Calculated properties

| Crystal | Symmetry | System | Method | Remark | Result | experimental value |
|---|---|---|---|---|---|---|
| In2 Se1 Te1 | Cm | biaxial ε∥ = -3.6%, (001) plane | PBE0@PBE | - | calculated lowest direct band-gap energy E_dir 2.070 eV | - |
| C2 Hf1 Ta1 | P4/mmm | - | DFT-PBEsol | without LO-TO splitting | highest Γ-point phonon frequency 639 cm-1 | - |
| WTe2 (tungsten ditelluride) | - | 2D form | DFT-PBE | - | calculated lowest direct band-gap energy E_dir 1.078 eV | - |
| ZnSnO2 | P4mm | - | DFT (LDA) | - | volume per atom 16.1 Å3/atom | - |
| Co2 Ni1 Si6 | Fmmm | - | DFT-PBEsol | - | mean density of states in a window of roughly ±0.4 eV centred on EF 0.263 states/eV per atom | - |
| Ge3 Si5 | P-43m | - | DFT-PBEsol | without LO-TO splitting | highest Γ-point phonon frequency 466 cm-1 | - |
| Al1 As1 In1 Sb1 | P3m1 | - | DFT (r2SCAN) | - | formation energy per atom -0.31 eV per atom | - |
| fluorite-type cobalt disilicide | Fm-3m | biaxial ε∥ = -1.2%, (001) plane | PW91 | - | volume per atom 12.7 Å3/atom | unstrained CoSi2 (Fm-3m): volume = 12.87 Å³/atom (diffraction) |
| Cl1 H2 Na2 Sb1 | Pm | - | DFT-PBE | - | Sb-site bond distance averaged over the first neighbor shell 1.757 Å | - |
| C1 Ge3 Pb1 Si3 | Pmm2 | biaxial ε∥ = -1%, (100) plane | DFT-PBE | - | mean density of states in a window of roughly ±0.2 eV centred on EF 0.217 states/eV per atom | - |
| Ag1 Mo1 | Cmmm | - | DFT-PBEsol | - | bulk modulus B 195 GPa | - |
| K1 Na1 O6 Ta2 | P4/mmm | - | DFT-PBE | - | single-crystal elastic constant C33 428.9 GPa; single-crystal elastic constant C44 82.66 GPa; Poisson's ratio (Hill) 0.251; polycrystalline longitudinal elastic wave velocity vl 7.154 km s⁻¹; polycrystalline transverse sound velocity 4.124 km s⁻¹; elastic Debye temperature θD 582.2 K | - |
| C3 N1 Ti4 | R-3m | biaxial ε∥ = -3%, (0001) plane | GFN1-xTB (tight binding) | - | strain energy per atom 27.29 meV/atom; average in-plane stress (tensile positive) -15.88 GPa | - |
| Te | Pmma | - | PW91 | doubtful: it includes the strain energy of another functional's geometry | energy relative to the C2/m phase 0.15 meV/atom | - |
| Ga2AlAs2Sb | Imm2 | -1.5% uniaxial strain along [100] | DFT-PBEsol | - | strain energy per atom 1.835 meV/atom; uniaxial stress (+ tensile, − compressive) -1.536 GPa | - |
| Ag3 Ge1 La3 Si2 | P-6 | biaxial ε∥ = +0.5%, (0001) plane | DFT (r2SCAN) | - | strain energy per atom 0.362 meV/atom; average in-plane stress (tensile positive) 0.579 GPa | - |
| C2 Si1 Sn1 | P-3m1 | - | PET-OMAD-S (machine-learned potential) | doubtful: it includes the strain energy of another functional's geometry | formation energy per atom 0.84 eV per atom | - |
| Al1 Ga2 In1 P4 | Pm | -2% [001] uniaxial strain | MACE-MPA-0 (machine-learned potential) | - | strain energy per atom 2.887 meV/atom; uniaxial stress (+ tensile, − compressive) -2.057 GPa | - |
| C1 Hf1 N1 Nb1 | R3m | - | DFT-PBEsol | - | mean density of states in a window of roughly ±0.2 eV centred on EF 0.310 states/eV per atom | - |
| Al1 As3 Ga2 | Cm | - | GFN1-xTB (tight binding) | - | bulk modulus B 58 GPa | - |
| cubic perovskite lead metastannate | Pm-3m | - | DFT-PBEsol | without LO-TO splitting | highest Γ-point phonon frequency 678 cm-1 | - |
| AgPO3 (silver metaphosphate) | R-3c | - | SevenNet-l3i5 (machine-learned potential) | - | volume per atom 9.4 Å3/atom | AgPO3 (P21/c): volume = 13.24 Å³/atom (293 K, diffraction) |
| Co1 Ni2 Pd1 Si8 | Cm | biaxial ε∥ = +1.6%, (001) plane | DFT (r2SCAN) | - | maximum distance from Pd to its first-shell neighbors 2.506 Å; εzz (z normal to the (001) plane) -1.680 % | - |
| LaAlO3 | P3m1 | - | HSE03 | - | calculated lowest direct band-gap energy E_dir 3.938 eV | LaAlO3 (R-3c): band gap = 5.6 eV (single crystal, optical measurement) |